SrPdZn2Si (Imm2) / r2SCAN / Im ε_inter at ħω = 3 eV 7.7 / Im ε_inter at ħω = 5 eV 6.4
CaRh2Al2 intermetallic (P4/nmm) / r2SCAN / intensity reflection coefficient at 450 nm 58 % / intensity reflection coefficient at 550 nm 60 % / intensity reflection coefficient at 633 nm 63 % / intensity reflection coefficient at 650 nm 62 %
niobium selenide Nb2Se3 (P2_1/m) / HSE06 / calculated band-gap energy 0.00 eV; vs observed: band gap = 0 eV (a metal, no gap)
Ru2Pt (I4/mmm) / r2SCAN / Ru–Ru nearest-neighbor distance 2.58 angstrom / Pt–Pt nearest-neighbor distance 2.70 angstrom
La4GeAs2 (I-42d) / r²SCAN+rVV10 / density of states at the Fermi level 1.02 per eV per atom
C19H17ClO2 (P-1) / HSE06 / calculated band-gap energy 3.91 eV
C15b NdMgNi4 / r2SCAN / intensity reflection coefficient at 450 nm 47 % / intensity reflection coefficient at 550 nm 55 % / intensity reflection coefficient at 633 nm 66 % / intensity reflection coefficient at 650 nm 66 %
Sr3Rh4Zn2 intermetallic (C2/m) / r2SCAN (remark: metallic, and in good metals electrons carry most of the heat) / B/G 2.59 / longitudinal speed of sound 4.10 km/s / S-wave velocity VS 2.07 km/s / average acoustic velocity 2.32 km/s / θD 246 K / κL,min 0.58 W m⁻¹ K⁻¹
Mg6AuIn3 intermetallic (P2_1/m) / r2SCAN / Bader partial charge averaged over Mg sites 1.39 e / Bader partial charge averaged over Au sites -3.58 e / Bader partial charge averaged over In sites -1.58 e
TaFe2Pt intermetallic (I-4m2) / r2SCAN / real part of the dielectric constant at a wavelength of 633 nm 7.3 / ε2 at 633 nm 26
Sn5As4P (I4/mmm) / r2SCAN / ρλ product along the least favorable axis 11.5 ×10⁻¹⁶ Ω m²
W2CuAl5 (P4/mmm) / r2SCAN / elastic constant C11 281 GPa / elastic constant C12 148 GPa / elastic constant C13 78.6 GPa / elastic constant C33 342 GPa / elastic constant C44 121 GPa / elastic constant C66 177 GPa
TlDyCdCl6 (P-31c) / r²SCAN+rVV10 / electron DOS mass mde 0.79 m_e / effective conduction band density of states (300 K) 1.8e+19 per cm³ / splitting between the lowest and second-lowest conduction bands 0.08 eV / hole effective mass 1.4 m_e / density-of-states mass md* for holes 2.2 m_e / NV (300 K) 8.5e+19 per cm³
ErCdGa intermetallic (P-62m) / r2SCAN / minimum Cd–Ga interatomic distance 2.73 angstrom / minimum Er–Ga interatomic distance 3.04 angstrom
copper magnesium oxide Cu2MgO4 (Pbcm) / r2SCAN / 3d-projected electron count per Cu site in the occupied bands 9.0 / centroid of the occupied Cu 3d PDOS (E_VBM = 0) -2.77 eV / 2p-projected electron count per O site in the occupied bands 5.1 / centroid of the occupied O 2p PDOS (E_VBM = 0) -2.89 eV
Ca2Ni9Ga intermetallic (Cmmm) / r2SCAN / bulk modulus B0 136 GPa
OsSi2 (C2/m) / r2SCAN / total DOS at the Fermi energy calculated with SOC 0.08 per eV per atom / cohesive energy with SOC 6.08 eV per atom
calcium iridate (R-3) / r2SCAN / elastic constant C11 238 GPa / elastic constant C12 176 GPa / elastic constant C13 103 GPa / elastic constant C33 178 GPa / elastic constant C44 59.7 GPa / elastic constant C14 5.0 GPa
Mg2NiPdAs2 (Ibam) / r2SCAN / shear modulus μ 39.5 GPa / Young's modulus of elasticity 104 GPa / Poisson's ratio ν 0.32 / calculated density 6.06 g/cc / K 93.2 GPa / AU 0.15
EuHg2 intermetallic (P6/mmm) / r2SCAN / Eu 5d contribution to N(EF) in states per eV per Eu atom 0.82 / Eu 4f contribution to N(EF) in states per eV per Eu atom 0.49 / Hg 5d contribution to N(EF) in states per eV per Hg atom 0.011
Mn6Cr9O20 (Cm) / r²SCAN+U / volume 10.8 Å³/atom
SrMg2InSn2 intermetallic (P-3m1) / r2SCAN / elastic constant C11 67.2 GPa / elastic constant C12 47.1 GPa / elastic constant C13 23.5 GPa / elastic constant C33 44.5 GPa / elastic constant C44 20.9 GPa / elastic constant C14 13.8 GPa
barium chromium telluride Ba2CrTe3 (Pnma) / r²SCAN+rVV10 / 5p-projected electron count per Ba site in the occupied bands 6.0 / DOS-weighted average of E − EF over occupied Ba 5p states -13.58 eV / 3d-projected electron count per Cr site in the occupied bands 4.9 / DOS-weighted average of E − EF over occupied Cr 3d states -1.73 eV / 5s-projected electron count per Te site in the occupied bands 1.8 / DOS-weighted average of E − EF over occupied Te 5s states -10.71 eV
MnIr3 intermetallic (C2/m) / r2SCAN / plasma energy ħω_p 3.71 eV / root-mean-square Fermi velocity 3.26 ×10⁵ m/s / interconnect figure of merit ρλ 13.3 ×10⁻¹⁶ Ω m² / minimum unscreened plasma frequency 2.91 eV / maximum plasma frequency 4.23 eV / resistivity × MFP along the best axis 11.0 ×10⁻¹⁶ Ω m²